With r2SCAN, we obtain for Pd3Fe in #139 a magnetic moment per atom of 1.04 μB per atom. Measurements on Pd3Fe (Pm-3m) find a saturation moment per atom of 1.09 μB (experimental moment per formula unit).
Calculations on Au2V in #139 with SCAN+rVV10 (remark: not the ground state) yield a magnetic moment per atom of 0.71 μB per atom.
With HSE06+D3(BJ), we obtain for AuO2F6 in #2 a magnetic moment per atom of 0.11 μB per atom.
Calculations on stannite SnCoCu2Se4 with PBEsol+SOC yield a magnetic moment per atom of 0.00 μB per atom.
With r2SCAN, we obtain for TiMo2Co in Imm2 a magnetic moment per atom of 0.40 μB per atom.
With PBEsol, we obtain for Co4Ir in #166 a magnetic moment per atom of 1.34 μB per atom.
With WC, we obtain for LaGdON in #10 a magnetic moment per atom of 1.72 μB per atom.
Calculations on CdZn2Ti3 in #65 with HSE06 yield a magnetic moment per atom of 0.53 μB per atom.
Calculations on CrIr3 in Pm-3m (+1.5% biaxial strain in the (110) plane, other dimensions held) with PBEsol yield a magnetic moment per atom of 0.30 μB per atom.
Calculations on MoGdN3 in #63 with M06-SX yield a magnetic moment per atom of 1.40 μB per atom.
With HSE06, we obtain for Cr4MnCaSe8 in #216 a magnetic moment per atom of 1.21 μB per atom.
Calculations on CrCoCu2O4 in #12 with HISS yield a magnetic moment per atom of 0.00 μB per atom.
Calculations on RuNaO3 in #167 with PBEsol+SOC yield a magnetic moment per atom of 0.00 μB per atom.
With PBEsol, we obtain for AlCo2Si in #225 ((110)-plane biaxial strain: -0.8%) a magnetic moment per atom of 0.28 μB per atom.
Calculations on Ir2SrO6 in #162 (sheared by +3.6% between the [11-20] and [1-100] axes) with r2SCAN yield a magnetic moment per atom of 0.23 μB per atom.
With BEEF-vdW, we obtain for Heusler InPd2Gd ((001)-plane biaxial strain: +2%) a magnetic moment per atom of 1.79 μB per atom.